Formula, Symmetry, Case, observed, Functional, Remark, V/N [Å^3/atom]
CrRuP, Pnma, -, -, DFT (r2SCAN), -, 13.4
SrPb₂As₂, P-3m1, -, -, DFT (PBEsol), -, 29.9
CsNbCl₃, P6₃/mmc, -, -, PET-OMat-S (machine-learned potential), -, 29.5
BNT (NaBiTi₂O₆), C2/m, -, -, MACE-MPA-0 (machine-learned potential), -, 15.9
Ca2Ni6SnC, R-3m, +2.4% biaxial strain in the (0001) plane, -, DFT (PBEsol), -, 15.1
NaLa2TaO6, P21/c, -1% biaxial strain in the (001) plane, -, DFT (r2SCAN), -, 13.7
ordered In₀.₅Al₁.₅NP, Cmm2, -, -, DFT (PBEsol), -, 15.9
Ti₃Mo₅, P4/mmm, -, -, DFT (PBEsol), -, 15.3
RuAu₃Al₄, P4/mmm, -, -, DFT (r2SCAN), -, 15.2
Nb₃Sb₂, R-3m, pressure: 4 GPa, -, r²SCAN+D3(BJ)-ATM, -, 20.5
MgAl₂GeO₆, P-3m1, (0001)-plane biaxial strain: -1.6%, -, DFT-LDA, -, 10.1
K₂TaAlO₆, Fm-3m, -3% uniaxial strain parallel to [001], -, r²SCAN+SOC, -, 11.7
VRh₈, I4/mmm, pressure: 6 GPa, -, hybrid DFT (HSE06), -, 13.1
NaLaTi2O6, P4/mmm, at 7.5 GPa, -, DFT (PBEsol), -, 11.2
TiVSn₂S₈, P2/m, (001)-plane biaxial strain: +1%, -, r²SCAN+D3(BJ), -, 21.1
C₇H₇NO₃S, P-1, -, "volume 10.10 Å³/atom (120 K, diffraction)", rVV10, -, 9.8
Hf₆PdSn, P3, -, -, DFT (PBEsol), -, 20.1
Sr₂Ca₃Pt₂, C2/m, -, -, DFT-LDA, -, 28.4
Ta₄Pd, Fmmm, -, -, MACE-MPA-0 (machine-learned potential), -, 17.6
Zr3W, Immm, -, -, DFT (PBEsol), -, 20.3
ScAuHg, P4/mmm, -, -, PET-OMAD-S (machine-learned potential), -, 19.1
Fe₄CoAl₂, R-3m, -, -, DFT (r2SCAN), doubtful, 11.9
In4SiO8, C2/m, at 8 GPa, -, DFT (PBEsol), -, 11.9
Hf₂FeSi, Amm2, -, -, MACE-MPA-0 (machine-learned potential), -, 16.6
C₄H₂N₂Se₄, P2₁/c, pressure: 4.5 GPa, -, r²SCAN+rVV10, -, 13.0
Sc₃CuO, Cmcm, pressure: 4.5 GPa, -, DFT (PBEsol), -, 15.0
Y₃Fe₂B₂N₃, I4/mmm, ferromagnetic order, -, DFT (PBEsol), -, 11.8
C11b Ti₂Pd, -, +0.5% uniaxial strain parallel to [001], unstrained Ti2Pd (I4/mmm): volume 16.00 Å³/atom (diffraction), DFT (r2SCAN), -, 16.0
vacancy-ordered double perovskite rubidium chloroplatinate, -, (001)-plane biaxial strain: +0.5%, unstrained Rb2PtCl6 (Fm-3m): volume 26.81 Å³/atom (diffraction), vdW-DF2, -, 29.1
Hf₂Ti₂Al₃, P6/mmm, +3% uniaxial strain parallel to [1-100], -, DFT (r2SCAN), -, 17.9
Pb5SnS6, P2/m, at 1.5 GPa, -, DFT (r2SCAN), -, 25.7
SrPbMo₂O₈, I-4, +0.8% uniaxial strain parallel to [001], -, OFR2, -, 14.6